| compound | space group | system | measured | theory | V/N [A^3/atom] |
|---|---|---|---|---|---|
| defect chalcopyrite HgGa₂S₄ | - | - | volume 22.21 Å³/atom (diffraction) | PET-OMat-S (machine-learned potential) | 23.7 |
| ordered Zn₀.₅Cd₀.₅S | P4/mmm | 3 + 3 superlattice | - | DFT-PBEsol | 17.9 |
| ZrNbC | P3̄m1 | 4 + 4 superlattice | - | PET-OMat-S (machine-learned potential) | 15.7 |
| InAlSe₃ | R3m | - | - | rev-vdW-DF2 | 25.8 |
| BaTaO₃ | Pm3̄m | - | - | DFT-PBEsol | 13.5 |
| alpha-Ta₂C | P3̄m1 | - | volume 13.77 Å³/atom (293 K, diffraction) | DFT-HSE06 | 13.7 |
| MgCdZnHgSe4 | Pm | 2 + 2 superlattice | - | DFT-HSE06 | 26.9 |
| Ca₄CdSnPb | R3̄m | 2 + 2 superlattice | - | DFT-r2SCAN | 31.8 |